Computed values

Compound  Space group  Theory  Result  measured
CuAlGe<sub>2</sub>S<sub>6</sub>  C2/c  r2SCAN meta-GGA  Ge–S nearest-neighbor distance 2.23 Å; Al–S nearest-neighbor distance 2.25 Å; Cu–S nearest-neighbor distance 2.27 Å  -
NiRu<sub>4</sub>Ir<sub>7</sub>  P-1  r2SCAN meta-GGA  density of states at the Fermi energy 0.96 per eV per atom  -
La<sub>2</sub>ScIr<sub>4</sub>Ge<sub>3</sub>  P-4m2  r2SCAN meta-GGA  ε<sub>2</sub>^inter(3 eV) 16; ε<sub>2</sub>^inter(5 eV) 11  -
Ta3SeBr4Cl3  P3m1  r²SCAN+rVV10  calculated min. direct gap (incl. SOC) 1.04 eV  -
PbZrO<sub>3</sub>  P2<sub>1</sub>/c  r2SCAN meta-GGA  average volume per atom 15.0 Å³ per atom  PbZrO3 (Pbam): volume = 14.25 Å³/atom (300 K, diffraction)
Co2NiGa3  P-3m1  r2SCAN meta-GGA  Co–Ga nearest-neighbor distance 2.46 Å; Ni–Ga nearest-neighbor distance 2.48 Å  -
Li2Mn3SbO8  C2/m  r²SCAN+U  magnitude of the Mn spin magnetic moment with spin-orbit coupling 3.36 μ_B; total spin moment (SOC included) 4.00 μB per formula unit  -
Cs3GeAsSe5  P21/c  r²SCAN+rVV10  average volume per atom 35.1 Å³ per atom  -
La<sub>8</sub>Cu<sub>2</sub>Zn  C2/m  r2SCAN meta-GGA  resistivity–mean free path product along the worst axis 23.7 ×10⁻¹⁶ Ω m²  -
Sm2Ru3Ge5  Ibam  r2SCAN meta-GGA  unscreened Drude plasma energy 1.54 eV; minimum unscreened plasma energy over polarizations 0.92 eV; first (lowest) plasmon energy 17.74 eV; solar absorptance α<sub>s</sub> (opaque) 52 %; T<sub>vis</sub> of a 10 nm film 26 %; hyperbolic window width 0.00 eV  -
C8H14CoO12  P-1  r²SCAN+U+rVV10  EFG V<sub>zz</sub> (Co) 9.79 ×10²¹ V/m²; asymmetry parameter η of the Co EFG tensor 0.61; Co quadrupolar coupling magnitude 99.4 MHz; highest zero-field quadrupole resonance frequency of the Co nuclei 20.5 MHz  -
RbAgSe4  P212121  r²SCAN+rVV10  elastic constant C<sub>44</sub> 11.0 GPa; elastic constant C<sub>55</sub> 8.6 GPa; elastic constant C<sub>66</sub> 11.9 GPa  -
YCo<sub>5</sub>P<sub>2</sub>  Immm  r2SCAN meta-GGA  largest sphere-integrated spin magnetic moment 1.02 μ_B  -
CrRhIr<sub>2</sub>  Amm2  r2SCAN meta-GGA  Cr 3d orbital occupancy per atom 5.0; band center ε_3d − E<sub>F</sub> of occupied Cr states -2.49 eV; Rh 4d orbital occupancy per atom 8.2; band center ε_4d − E<sub>F</sub> of occupied Rh states -3.41 eV; Ir 5d orbital occupancy per atom 7.8; band center ε_5d − E<sub>F</sub> of occupied Ir states -3.83 eV  -
YIrAl11  C2/m  r2SCAN meta-GGA  average volume per atom 16.6 Å³ per atom  -
La<sub>2</sub>CuFeO<sub>6</sub>  C2/m  r²SCAN+U shifted to the HSE06 gap  RI at 589 nm (vibration direction 18° from a) 3.93; index of refraction at 589 nm for light polarized 18° from the c-axis 4.13; real part of the refractive index for E ∥ b at 589 nm 4.75  -